With MS2, we obtain for SnCuIn2 [#225] (with the lattice vectors of Ag2CuSn) (remark: doubtful) an electronic DOS in a window of about ±0.2 eV centered on the Fermi energy of 0.449 states/eV per atom and an average Fermi velocity of 9.702 10⁵ m/s.
Calculations on CuLiClBr [#156] with PBE+U+SOC (remark: without LO-TO splitting) yield a highest optical phonon frequency at Γ of 341 1/cm.
Calculations on SnCuO2 [#99] with rev-vdW-DF2 yield a density ρ of 5.730 g cm⁻³, a mean nearest-neighbor separation of 2.032 angstrom, an a-axis length of 3.850 angstrom, a lattice parameter c of 4.190 angstrom and an average nearest-neighbor distance at the 4-coordinate Cu site of 1.956 angstrom.
With HSE06@PBE, we obtain for ordered Ge0.5Si0.5O2 [#150] a calculated E_g of 5.6 eV.
Calculations on Al10WTa [#149] with LAK (remark: doubtful) yield an electronic DOS in a window of about ±0.4 eV centered on the Fermi energy of 0.255 states/eV per atom.
Calculations on AlZr6SiC4 [#187] with PW91 (remark: doubtful: it includes the strain energy of another functional's geometry) yield a ΔE_f of -0.9 eV/atom.
With GGA-PBE, we obtain for β-germanium nitride (+1.5% axial strain in the [1-100] direction) an electron effective mass m* of 0.21 m_0.
Calculations on LuTaO4 [P-4m2] (at 5 GPa) with HSE06@PBE yield a calculated E_g of 4.5 eV.
With GGA-PBEsol, we obtain for ordered Sc0.5Al0.5N [#156] (with the lattice vectors of InAlN2) a minimum optical phonon frequency ω_min at the Γ point (imaginary modes negative) of 184.6 1/cm, a relative permittivity ε_r (electronic contribution, averaged over directions) of 5.969, a directionally averaged long-wavelength refractive index of 2.443 and a birefringence n_∥ − n_⊥ relative to the optic axis of -0.018.
With PBE+D3(BJ), we obtain for ordered WS0.75Se1.25 [#156] a calculated E_g of 0.7 eV.
Calculations on a sheet of HfSSe (+1% biaxial strain in its plane) with PET-MAD-S 1.6 (machine-learned potential) yield an energy relative to the unstrained structure of 2.130 meV per atom and an average in-plane stress (tensile positive) of 0.837 N/m.
With HSE06@PBE, we obtain for α-Ga4GeO8 [#12] a calculated E_g of 3.7 eV.
Calculations on Ni [Fm-3m] with DFT-LDA yield an average volume per atom of 10 Å3/atom. As measured, Ni (Fm-3m) has a volume of 10.94 Å³/atom (diffraction).
Calculations on rock-salt zinc oxide (+2% axial strain in the [110] direction) with SevenNet-l3i5+D3(BJ) (machine-learned potential) yield a minimum optical phonon frequency ω_min at the Γ point (imaginary modes negative) of 186.6 1/cm.
Calculations on Ti2SrPbO6 [#38] with GGA-PBE yield a ΔE_f of -2.7 eV/atom.
Calculations on SnGeSi2O8 [#6] (under an applied pressure of 2.5 GPa) with revPBE+D3(BJ) yield a hole conductivity effective mass (directional harmonic mean) of 1.452 m_0.
Calculations on Al2CS [#160] (-1% axial strain in the [11-20] direction) with PET-OMAD-S (machine-learned potential) yield an average volume per atom of 15 Å3/atom.
With GGA-PBE, we obtain for PZT 50/50 (Pb2ZrTiO6) [#38] an energy relative to the ordered Pmm2 structure of 4.233 meV per atom.
With GGA-PBE, we obtain for CsGaOS [Pmm2] (on the lattice of CsGaOSe) an electronic DOS in a window of about ±0.2 eV centered on the Fermi energy of 0.086 states/eV per atom.
Calculations on rock-salt ErSb [Fm-3m] (-1% biaxial strain in the (111) plane) with SevenNet-l3i5 (machine-learned potential) yield an average volume per atom of 29 Å3/atom. As measured, unstrained ErSb (Fm-3m) has a volume of 28.46 Å³/atom (diffraction).
With GGA-PBEsol, we obtain for HfGeSi2O8 [I-4m2] a calculated E_g of 1.3 eV.
With vdW-DF-C09, we obtain for TiCoK2O4 [#25] a magnetic moment of 0.0 μB per atom.
Calculations on Mn2Sr3O8 [#166] with HSE yield a calculated E_g of 3.2 eV.
With PET-OMat-S (machine-learned potential), we obtain for Al2NiCo [#6] (under biaxial strain of -1.6% in the (001) plane) an energy relative to the unstrained structure of 6.282 meV per atom and an average in-plane stress (tensile positive) of -5.291 GPa.